HSE06@PBE run on 1T-SnSSe finished: computed energy band gap = 1.43 eV; vs experiment: SnSSe (alloy, P-3m1): band gap = 1.59 eV (nanostructure, diffuse reflectance)
WC run on Cr2WMoN4 in Pmm2 finished: density of states within about 0.2 eV of the Fermi energy = 0.645 states/eV per atom, near-EF spin polarization = 11.22 %, largest local spin magnetic moment μ_spin = 0.845 Bohr magnetons